TaPd (space group P4/mmm) | r2SCAN+SOC | calculated bandgap: 0.0 eV
WTe3Se8 (space group R-3m), at 1 GPa | LDA | calculated bandgap: 0.0 eV
Pb$_{2}$SnSe$_{2}$Te (space group P-3m1), +3% (10-10) biaxial strain | rev-vdW-DF2 | calculated bandgap: 0.0 eV
LaBiSc2O6 (space group Imm2) | HSE06 | calculated bandgap: 4.1 eV
Cd$_{3}$HgTe$_{4}$ (space group R3m) | r2SCAN-L | calculated bandgap: 0.5 eV [lab value: Cd0.75Hg0.25Te (alloy, F-43m): optical gap = 1.03 eV (film, electrodeposited, annealed at 300 C, optical absorption)]
HfGe$_{3}$O$_{8}$ (space group C2/m) | r2SCANh | calculated bandgap: 3.7 eV
Na$_{3}$Ag$_{3}$Sb$_{2}$ (space group R-3m), -1% uniaxial strain parallel to [0001] | r2SCAN+rVV10 | calculated bandgap: 0.6 eV
Mg$_{4}$CuAg$_{3}$Sb$_{4}$ (space group P-43m) | HSE06 | calculated bandgap: 0.0 eV
PtAl$_{7}$ (space group P-1) | HSE06 | calculated bandgap: 0.0 eV
TiPd$_{2}$In (space group Fm-3m) | PBEsol | calculated bandgap: 0.0 eV
BaZrO3 (space group P63/mmc) | HSE06 | calculated bandgap: 4.7 eV [lab value: BaZrO3 (cubic perovskite, Pm-3m): band gap = 5.3 eV]
TiSnPtS$_{6}$ (space group R3), pressurized to 2 GPa | rVV10 | calculated bandgap: 0.2 eV
Ca$_{2}$BiSb$_{2}$ (space group Immm), +1.2% (100) biaxial strain | rev-vdW-DF2 | calculated bandgap: 0.0 eV
Mg$_{6}$IrAg$_{2}$ (space group P-3m1), in the unit cell of Mg$_{6}$IrRh$_{2}$ | AM05 | calculated bandgap: 0.0 eV
TiCuGe (space group P4/nmm), in the unit cell of ZrCuGe | BLYP | calculated bandgap: 0.0 eV
Mg$_{3}$Cd$_{2}$ZnS$_{6}$ (space group P3m1) | PBEsol | calculated bandgap: 1.7 eV
InGaN2 (space group P3m1) | HSE06 | calculated bandgap: 1.5 eV [lab value: In0.5Ga0.5N (alloy, wurtzite, P63mc): band gap = 1.75 eV (film, 295 K, optical absorption)]
SiSn (space group R-3m), +0.5% uniaxial strain parallel to [0001] | r2SCAN | calculated bandgap: 0.0 eV
BeH2 (space group I-42d), -2.4% uniaxial strain along [100] | QSGW | calculated bandgap: 8.2 eV
Li2TlI3 (space group P-4m2), at 3 GPa | HSE06 | calculated bandgap: 3.3 eV
CsBr3 (space group R-3m) | HSE06 | calculated bandgap: 3.3 eV
HP-Bi$_{2}$O$_{3}$ | r2SCAN+rVV10+SOC | calculated bandgap: 2.0 eV [lab value: Bi2O3 (α, monoclinic, P21/c): band gap = 2.8 eV]
Au2MgSiSe2Te2 (space group C2), on the lattice of Au2CdSiSe2Te2 | PBEsol+D3 | calculated bandgap: 0.8 eV
Sr$_{2}$GeO$_{4}$ (space group Ama2), -1% (010) biaxial strain | r2SCAN0 | calculated bandgap: 6.0 eV